compound	symmetry	case	theory	result	experiment
ZrTi3Ru2	P4/mmm	W substitutional on Ti (13-fold site), 1 in every 12 substituted	DFT (r2SCAN)	unit-cell parameter a 3.089 Å; lattice parameter c 10.14 Å; mean distance between the dopant and its 13 nearest neighbours 2.917 Å; volumetric strain based on volume per atom -0.147 %	-
α-HGaO2	Pnma	-	hybrid DFT (HSE06)	unit-cell parameter a 9.785 Å; lattice constant b 2.972 Å; lattice parameter c 4.529 Å; ρ_calc 5.181 g cm⁻³; average nearest-neighbor distance 1.399 Å; smallest interatomic separation 0.990 Å	a = 9.791, b = 2.973, c = 4.517 Å (293 K, diffraction, on the paper's own axes), density 5.23 g/cm³ (orthorhombic, 298 K)
fluorite-type CoSi2	Fm-3m	Sn substituting for Co, 1 in 8	DFT (r2SCAN)	unit-cell parameter a 5.434 Å; mean distance between the dopant and its 8 nearest neighbours 2.631 Å; volumetric strain based on volume per atom 6.857 %	-
ZrCoSi	Pnma	-	DFT (r2SCAN)	unit-cell parameter a 6.455 Å; lattice constant b 3.846 Å; lattice parameter c 7.071 Å; ρ_calc 6.745 g cm⁻³; average nearest-neighbor distance 2.454 Å; avg. distance from Co to its 4 NNs 2.368 Å	-
6R-TaSe2	R3m	Ca substituting for Ta (site 2 of 2), 1 in 8	r²SCAN+D3(BJ)	unit-cell parameter a 3.540 Å; lattice parameter c 37.51 Å; mean distance between the dopant and its 6 nearest neighbours 2.764 Å; volumetric strain based on volume per atom 3.359 %	-
Hf8C4N	R-3m	O substitutional on C (site 1 of 2), 1 in every 8 substituted	DFT (r2SCAN)	unit-cell parameter a 6.506 Å; lattice parameter c 15.80 Å; mean distance between the dopant and its 6 nearest neighbours 2.326 Å; volumetric strain based on volume per atom -0.932 %	-
famatinite Cu3SbS4	-	-	DFT (r2SCAN)	unit-cell parameter a 5.372 Å; lattice parameter c 10.73 Å	a = 5.384, c = 10.77 Å (famatinite, tetragonal)
Rb2PdCl3I	Amm2	-	DFT (r2SCAN)	unit-cell parameter a 4.454 Å; lattice constant b 11.21 Å; lattice parameter c 9.855 Å	-
Rh3Bi2S2	I213	P substitutional on S, 1 in every 8 substituted	DFT (r2SCAN)	unit-cell parameter a 8.248 Å; mean distance between the dopant and its 3 nearest neighbours 2.291 Å; volumetric strain based on volume per atom -0.493 %	-
Y2ScGa2	P4/mbm	-	DFT (r2SCAN)	unit-cell parameter a 7.497 Å; lattice parameter c 4.240 Å	-
cinnabar (HgS)	-	Cd substitutional on Hg, doped with 16.7% cadmium	HSE06+D3	unit-cell parameter a 4.174 Å; lattice parameter c 9.638 Å; mean distance between the dopant and its 2 nearest neighbours 2.553 Å; volumetric strain based on volume per atom -2.335 %	-
SnGe11	P-4m2	P substituting for Ge (site 1 of 6), 1 in 44	DFT (r2SCAN)	unit-cell parameter a 4.080 Å; lattice parameter c 17.18 Å; mean distance between the dopant and its 4 nearest neighbours 2.440 Å; volumetric strain based on volume per atom 0.169 %	-